With PET-OMat-S (machine-learned potential), we obtain for Rh2RuTi3 (space group P4/mmm, tetragonal) (remark: without LO-TO splitting) a highest Γ-point phonon frequency of 275 cm⁻¹.

Calculations on SrMg2Pd (space group Cmcm) with MS-B86bl yield a near-Fermi-level density of states (DOS, window half-width ≈ 0.2 eV) of 0.595 states/eV per atom.

With PET-OMat-S+D3(BJ) (machine-learned potential), we obtain for Zn7MgS8 (space group I-42m, tetragonal) an incompressibility of 74 GPa.

With PET-MAD-S 1.6+D3(BJ) (machine-learned potential), we obtain for C3H12GaN (space group R3m, rhombohedral) (pressurized to 2 GPa) an average volume per atom of 8 A^3/atom. As measured, C3H12GaN (R3m) at ambient pressure has a volume of 9.78 Å³/atom (150 K, diffraction).

With PBEsol+SOC, we obtain for HgMn2S2Te (space group I-4m2, tetragonal) (remark: not the ground state) a magnetic moment of 1.6 Bohr magnetons per atom.

Calculations on Rh7Nb (space group Fm-3m, cubic) with MACE-MPA-0 (machine-learned potential) yield an arithmetic mean of the Voigt and Reuss shear moduli of 137.9 GPa, a Young's modulus (Voigt–Reuss–Hill average) of 354.8 GPa, a single-crystal elastic constant C11 of 409.3 GPa, a single-crystal elastic constant C12 of 210.1 GPa, a single-crystal elastic constant C44 of 171.5 GPa and a Poisson's ratio (Voigt–Reuss–Hill average) of 0.286.

With DFT-r2SCAN, we obtain for PdPt2Ta (space group Pmmn, orthorhombic) an E_form of -0.7 eV per atom.

Calculations on HfAg2SeO6 (space group R3, rhombohedral) with DFT-HSE06 yield a calculated lowest direct band-gap energy E_dir of 2.110 eV and a median optical transition energy of 10.33 eV.

With DFT-r2SCAN, we obtain for Ga4SbAs3 (space group P63mc, hexagonal) an average volume per atom of 24 A^3/atom.

With EAM (force field), we obtain for Fe3CoPtNi7 (space group Pmm2) an average volume per atom of 11 A^3/atom.

Calculations on Ru5Ir2Ni (space group R-3m) with DFT-PBEsol yield a calculated electronic band gap of 0.0 eV.

With DFT-PBEsol, we obtain for FeCoNi3 (space group R3m) (at 16 GPa) an average volume per atom of 10 A^3/atom.

With DFT-r2SCAN, we obtain for Hf2PbSrO6 (space group Imm2, orthorhombic) (under biaxial strain of +0.75% in the (100) plane) an average volume per atom of 14 A^3/atom.

With PET-MAD-S 1.6 (machine-learned potential), we obtain for SnIr7 (space group Fm-3m, cubic) (uniaxial [110] strain of +2.4%, laterally clamped) an energy difference ΔE with respect to the unstrained lattice of 12.38 meV/atom and a uniaxial stress σ (positive in tension) of 10.71 GPa.

With DFT (LDA), we obtain for Pt2Fe5 (space group C2/m, monoclinic) (remark: doubtful: it includes the strain energy of another functional's geometry) an E_form of 0.0 eV per atom.

Calculations on PbCd3S3Te (space group R3m) with DFT-r2SCAN yield a directionally averaged hole effective mass (harmonic mean) of 0.571 mₑ.

Calculations on Sc4IrAg2Zn (space group R-3m) (at 12 GPa) with DFT-PBEsol yield an average volume per atom of 17 A^3/atom.

With DFT-PBEsol, we obtain for rhombohedral AlBiO3 (space group R3c, rhombohedral) (+1.2% [11-20] uniaxial strain) an effective mass of electrons of 0.39 mₑ.

Calculations on CsIF (space group I4/mmm, tetragonal) with PET-MAD-S 1.6 (machine-learned potential) yield an average volume per atom of 34 A^3/atom.

Calculations on HgMg4O5 (space group I4/mmm) with DFT-r2SCAN yield a D_calc of 5.832 g/cm3, a mean distance to the closest neighbouring atom of 2.077 angstrom, an a-axis length of 3.101 angstrom, a lattice parameter c of 22.38 angstrom and an average nearest-neighbor distance at the 6-coordinate Hg site of 2.306 angstrom.

With PET-OMat-S (machine-learned potential), we obtain for Al4Co5Ta (space group P4/mmm, tetragonal) (pressurized to 6 GPa) an average volume per atom of 12 A^3/atom.

Calculations on CuPtBa2Sb2 (space group P-6m2, hexagonal) with DFT-r2SCAN yield a near-Fermi-level density of states (DOS, window half-width ≈ 0.2 eV) of 0.410 states/eV per atom, an arithmetic mean of the Voigt and Reuss shear moduli of 28.48 GPa, a Young's modulus (Voigt–Reuss–Hill average) of 73.11 GPa, a single-crystal elastic constant C11 of 112.5 GPa, a single-crystal elastic constant C12 of 58.21 GPa and a single-crystal elastic constant C13 of 26.85 GPa.

With PET-OMat-S (machine-learned potential), we obtain for SnHfS4 (space group P-4m2, tetragonal) (remark: without LO-TO splitting) a highest Γ-point phonon frequency of 320 cm⁻¹.

With DFT-r2SCAN, we obtain for MoCdF6 (space group R-3, rhombohedral) (fixed ZnMoF6 cell) a magnetic moment of 0.2 Bohr magnetons per atom.

With mBEEF, we obtain for BiSbAs2 (space group R3m, rhombohedral) a near-Fermi-level density of states (DOS, window half-width ≈ 0.2 eV) of 0.160 states/eV per atom and a Fermi-surface average of vF of 5.100 10⁵ m/s.

Calculations on SnCaO3 (space group R-3, rhombohedral) (under biaxial strain of -1.5% in the (0001) plane) with CHGNet 0.3.0 (machine-learned potential) yield an average volume per atom of 14 A^3/atom. In the lab, unstrained SnCaO3 (R-3) shows a volume of 13.29 Å³/atom (diffraction).

Calculations on Ga4Hf5 (space group P63/mcm, hexagonal) with DFT-r2SCAN yield a D_calc of 11.56 g/cm3, a mean distance to the closest neighbouring atom of 2.766 angstrom, an a-axis length of 8.233 angstrom, a lattice parameter c of 5.734 angstrom and a mean first-shell distance at the Ga site of 2.869 angstrom.

With DFT-r2SCAN, we obtain for WZn2MnO6 (space group P1, triclinic) (moments aligned in the same direction) a largest local magnetic moment (spin contribution) of 4.393 μ_B.

Calculations on K2SI3Br3 (space group Fmm2, orthorhombic) with DFT-PBEsol yield an average volume per atom of 33 A^3/atom.

Calculations on NiV3N (space group Pm-3m, cubic) with BEEF-vdW (remark: without LO-TO splitting) yield a highest Γ-point phonon frequency of 761 cm⁻¹.

Calculations on TiOF2 (space group P4/mmm, tetragonal) with DFT-r2SCAN yield a calculated lowest direct band-gap energy E_dir of 2.574 eV.

Calculations on W2Nb3 (space group C2/m, monoclinic) with PET-OMat-S (machine-learned potential) yield an E_form of 0.0 eV per atom.